Simulation summary

| crystal | symmetry | case | experiment | method | remark | result |
|---|---|---|---|---|---|---|
| RuCu7H6 | Fm-3m, cubic | spin-orbit: if heavy | - | anisotropic Eliashberg theory in r²SCAN | - | superconducting temperature by anisotropic Eliashberg theory in r2SCAN, with any correction for spin-orbit coupling 8.4 K |
| calcite-type AlBO3 | - | - | volume = 7.91 Å³/atom (diffraction) | PBE0 | - | volume 7.9 Å³/atom |
| Li3PS4 | I-42m, tetragonal | - | - | r²SCAN | - | volume 19.5 Å³/atom |
| In6Te5 | R-3m, rhombohedral | - | - | r²SCAN+rVV10 | - | energy of formation -0.33 eV/atom |
| Nb3Si2B2 | Immm, orthorhombic | - | - | r²SCAN | - | shear modulus 138 GPa; Young's modulus 344 GPa |
| LaCrO4 | P21/c | - | - | r²SCAN+U | - | bulk modulus 106 GPa |
| ordered Ga0.5Al0.5Ge0.5Si0.5As | P3m1, trigonal | - | - | r²SCAN | - | density 4.30 g/cm³; energy above competing phases 25 meV/atom; cohesive energy 3.79 eV/atom |
| AgScSe2 | R3m, rhombohedral | - | - | r²SCAN+rVV10 | - | shear modulus 16 GPa; Young's modulus 45 GPa |
| TiNb3V7Mo | P3m1 | - | - | r²SCAN | - | net moment 0.00 μB/atom |
| BiScS3 | P21/m, monoclinic | - | - | r²SCAN+rVV10 | - | calculated band gap 1.41 eV |
| ordered CsRb1.5K0.5TaO4 | R3, rhombohedral | - | - | PBE0 | - | energy of formation -2.26 eV/atom |
| IrP2 | P21/c, monoclinic | - | - | r²SCAN | - | bulk modulus 208 GPa |
| AlRhO3 | R3c | (0001) surface | - | r²SCAN | may be polar | surface energy 1.86 J/m2 |
| BaRh2Sb2 | I4/mmm, tetragonal | - | - | r²SCAN | - | volume 25.0 Å³/atom |
| SrPt2B2C | I4/mmm, tetragonal | - | - | isotropic Eliashberg theory in r²SCAN | - | superconducting temperature by isotropic Eliashberg theory 0.0 K |
| Mg6NbO8 | P2/c, monoclinic | - | - | r²SCAN | - | net moment 0.00 μB/atom |
| CaGeN2 | R-3m, rhombohedral | - | - | r²SCAN+rVV10 | - | shear modulus 96 GPa; Young's modulus 245 GPa |
| Zr2O | P-3m1, trigonal | - | - | anisotropic Eliashberg theory in r²SCAN | - | superconducting temperature by anisotropic Eliashberg theory in r2SCAN 0.2 K |
| Ba2Re2O9 | P4/nmm | - | - | GGA-PBEsol | - | shear modulus 15 GPa; Young's modulus 38 GPa |
| Mg2ZnV2O8 | P21, monoclinic | - | - | HSE | - | lattice thermal conductivity in its best direction at 300 K by the Boltzmann equation in HSE06 2.98 W/(m K) |
| CuTeCl5 | C2, monoclinic | - | - | r²SCAN+U+rVV10 | - | bulk modulus 18 GPa |
| LiYMgMoN4 | Pc, monoclinic | - | - | r²SCAN | - | shear modulus 30.4 GPa; Young's modulus 81.8 GPa |
| anti-ThCr2Si2-type La2BiO2 | - | - | - | r²SCAN, from the optical spectrum | - | plasma energy of the free electrons 4.18 eV |
| MgAl14O18(NO3)2(OH)6 | R-3, rhombohedral | - | - | r²SCAN+rVV10 | - | energy of formation -2.53 eV/atom |
| Lu3SbTe2 | P-3m1, trigonal | - | - | r²SCAN | - | root-mean-square Fermi velocity 5.37 10⁵ m/s; plasma frequency along a 3.62 eV; plasma frequency along b 3.62 eV; plasma frequency along c 2.50 eV |
| SrGeSi4 | P-3m1, trigonal | - | - | r²SCAN | - | energy of formation -0.21 eV/atom |
| Sr3LuBi3 | P213, cubic | temperature: 300 | - | r²SCAN+rVV10 | - | lattice thermal conductivity in its best direction at 300 K by the Boltzmann equation in r2SCAN 0.62 W/(m K); mean lattice thermal conductivity with one isotope of each element at 300 K by the Boltzmann equation in r2SCAN 0.62 W/(m K); share of the heat-carrying phonons' scattering that is by four-phonon collisions at 300 K by the Boltzmann equation in r2SCAN 13.3 %; free path beyond which half of the heat is carried at 300 K by the Boltzmann equation in r2SCAN 7.3 nm; lattice thermal conductivity along a at 300 K by the Boltzmann equation in r2SCAN 0.62 W/(m K); lattice thermal conductivity along b at 300 K by the Boltzmann equation in r2SCAN 0.62 W/(m K) |
| ZnBe2O3 | Imm2, orthorhombic | - | - | r²SCAN | - | density 4.43 g/cm³; cohesive energy 5.40 eV/atom |
| Ag3CuSi2Te6 | P-1 | - | - | phonons at Γ and the response to a field (r²SCAN+rVV10) | - | static permittivity, as AMSET was given it 11.4; polar phonon's effective energy 15 meV |
| CaOs2O6 | P-31m, trigonal | (0001) slab | - | r²SCAN | may be polar | surface energy 1.11 J/m2 |
| LiAl2TaN4 | Pmn21, orthorhombic | - | - | r²SCAN, at 0 K, by one route | - | spontaneous polarisation 123.0 μC/cm² |
| YPtAsO6 | P312 | - | - | HSE | - | calculated least direct gap 4.41 eV |